Calculated properties

Rh₂BaB₂H(001) surface (I4mm) by DFT-r2SCAN -> surface energy 0.80 J/m^2
In2O3: In2O3 with 2 Ga, 1 O and 1 Si added, and 3 In removed, in charge state −1, structure c34d07 by our DFT code (PBEsol) -> E_rel (start = 0) 0.29 eV
ErCaNaF₆ (P3) by DFT-r2SCAN (remark: 4f moments left out) -> magnetic moment per atom 0.00 μB/atom
sodium-doped SnS with a dopant concentration of 10^18.33 cm⁻³, grown at 360 °C and anion share 1 by VASP (PBEsol) -> log₁₀ of the hole density in cm⁻³ 19.24, log10 of the solid solubility limit in atoms/cm³ 20.23, thermodynamic supersaturation -0.413 eV
GaP with 2×10¹⁶ cm⁻³ Mg at +0.6% strain by VASP (r2SCAN) (remark: the next with an even envelope) -> ΔE to the next level 33.3 meV
GaBeCuCl₆ (Cc) by DD-r2SCANH with spin-orbit coupling -> theoretical bandgap energy 6.85 eV
HfTe2 (P63mc) by r2SCAN+D4 -> mass per unit volume 7.50 g/cc, E_compound − E_competing phases 5 meV per atom, electronic density of states at the Fermi level N(E_F) 0.10 per eV per atom
Ga₈CoDy₂ (P4/mmm) by DFT-r2SCAN -> ΔH_f -0.50 eV per atom
10-micrometre-thick layer of 4H SiC containing 2 × 10¹⁵ dopant atoms per cubic centimetre by DFT-PBEsol -> formation energy with respect to the binary compounds 0.0 meV per atom
K₂HfF₆ (potassium hexafluorohafnate) (P3̄m1) by DFT-r2SCAN -> ΔH_f -3.69 eV per atom
IrZn (Pm-3m) by DFT-r2SCAN -> mass per unit volume 15.81 g/cc, E_compound − E_competing phases 70 meV per atom, cohesive energy per atom 4.47 eV per atom, electronic density of states at the Fermi level N(E_F) 0.79 per eV per atom
Ba2Sr2Mo3O10 (I4/mmm) by r2SCAN+rVV10 -> magnetic moment per atom 0.00 μB/atom
AlCu₃Tl₂Se₄ (P4₂/mcm) by r2SCAN+rVV10 -> magnetic moment per atom 0.00 μB/atom
Be₉Te₆Se₂Br₂ (P4̄m2) by DFT-HSE06 -> theoretical bandgap energy 2.71 eV
Ni₂Ce₃B₂N₃ (I4/mmm) by DFT-r2SCAN -> mean atomic volume 12.9 Å^3/atom [measured: volume = 13.01 Å³/atom (diffraction)]
Pt2CdZn (P4/mmm), (102) surface by DFT-PBE -> surface energy 1.13 J/m^2
Th₂PdN₂(105) surface (I4/mmm) by DFT-r2SCAN (remark: may be polar) -> surface energy 1.01 J/m^2
MoMgO₃(112) surface (P1̄) by DFT-r2SCAN -> surface energy 1.21 J/m^2
CuKrBr (P4/nmm) by DD-r2SCANH with spin-orbit coupling -> E_g^dir − E_g (DD-r2SCANH) 0.00 eV
cubic boron nitride by r2SCAN+rVV10 -> theoretical E_g^dir 9.59 eV [measured: BN (hexagonal (layered), P63/mmc): smallest direct gap = 6.42 eV (film, 300 K, photocurrent excitation spectroscopy)]
Hg₄BiS₂Cl₅ (P2₁) by HSE06+D3 -> theoretical bandgap energy 3.31 eV [measured: band gap = 2.52 eV (powder, diffuse reflectance)]
Si: silicon with 3 B added and 2 Si removed, in charge state −1, structure 9ba1fc by our DFT code (PBEsol) -> E_rel (start = 0) -1.05 eV
Ni₂MgTbSb₂ (P4̄m2) by DFT-r2SCAN -> mean atomic volume 20.1 Å^3/atom
NaSbSe₂ (C2/c), neutral selenium vacancy by r2SCAN+rVV10 -> change in net magnetic moment per vacancy 0.00 Bohr magnetons
PdLi₂Cl₆ (Fddd) by r2SCAN+rVV10 -> magnetic moment per atom 0.00 μB/atom
TaCdLi₃O₅ (P1̄) by r2SCAN+rVV10 -> ΔH_f -2.37 eV per atom
α-tantalum oxyphosphate by r2SCAN+rVV10 -> mass per unit volume 5.95 g/cc, cohesive energy per atom 6.56 eV per atom
ilmenite-type sodium niobate by DFT-r2SCAN -> theoretical bandgap energy 4.57 eV [measured: NaNbO3 (Pbcm): band gap = 3.48 eV]
double perovskite TbNaCs₂Cl₆ by DFT-r2SCAN -> ΔH_f -2.47 eV per atom
Np₃Ni₂B₂N₃ (I4/mmm) by DFT-r2SCAN -> ΔH_f -1.13 eV per atom
ZnSO4 (Pnma) by DFT-r2SCAN -> magnetic moment per atom 0.00 μB/atom
Pd₃YSe₄(110) surface (Pm3̄n) by r2SCAN+rVV10 -> surface energy 0.79 J/m^2